Computed values

- L21 GeMnRu2: rVV10 (remark: in its own antiferromagnetic order) total magnetic moment per atom 0.00 μB per atom
- AlNTi2 MAX phase: r2SCAN+D4 elastic stiffness constant C33 317 GPa, elastic stiffness constant C44 141 GPa, elastic stiffness constant C66 136 GPa
- CrB-type ScSi [Cmcm]: PBE cell parameter along the b axis 9.910 angstrom, c-axis lattice parameter 3.669 angstrom; vs lab value: a = 3.988, b = 9.882, c = 3.659 Å (powder, experimental cell quoted from ICSD 42946, on the paper's own axes)
- γ-trigermanium tetranitride [Fd-3m], on the r2SCAN structure: HLE17 calculated direct gap E_g^dir 2.33 eV
- CdCsDySe3 [Cmcm]: r2SCAN+rVV10 unit cell dimension a 4.239 angstrom, cell parameter along the b axis 15.825 angstrom, c-axis lattice parameter 11.058 angstrom; vs lab value: a = 4.242, b = 15.827, c = 11.083 Å (153 K, diffraction, on the paper's own axes)
- BaSi2O5 [Pnma]: r2SCAN0 calculated direct gap E_g^dir 7.89 eV
- BaO5Sm2Zn [Pnma]: revPBE+D3 ε(0) 24.0; vs lab value: static permittivity = 18.5 (ceramic, microwave frequency (GHz))
- γ′-trinickel aluminide [Pm-3m]: PBEsol formation enthalpy -0.44 eV/atom; vs lab value: formation enthalpy = -36.6 kcal/mol (L1_2)
- chalcopyrite cadmium tin diarsenide [I-42d]: r²SCAN formation enthalpy -0.20 eV/atom; vs lab value: formation enthalpy = -60.7 kJ/mol
- thenardite-type disilver sulfate: SCAN average volume per atom 13.6 Å^3/atom; vs lab value: volume = 13.40 Å³/atom (diffraction)
- yttrium iron garnet (Y3Fe5O12): LDA bulk modulus B 172 GPa; vs lab value: bulk modulus = 163.97 GPa (garnet, cubic, 293 K, adiabatic, from single-crystal elastic constants, ultrasonic pulse)
- marcasite-type osmium diphosphide [Pnnm]: revPBE formation enthalpy -0.50 eV/atom; vs lab value: formation enthalpy = -31.5 kcal/mol (298 K)
- CrOCl [Pmmn]: rVV10 (remark: in its own antiferromagnetic order) total magnetic moment per atom 0.00 μB per atom
- alpha-calcium difluoride: HSE06+D3 ε(0) 7.1; vs lab value: static permittivity = 6.81 (cubic, single crystal, 300 K)
- hafnium germanate [I41/a]: vdW-DF3-opt2 average volume per atom 10.4 Å^3/atom; vs lab value: volume = 10.34 Å³/atom (diffraction)
- PbVO3Cl [Pnma]: PBE average volume per atom 17.5 Å^3/atom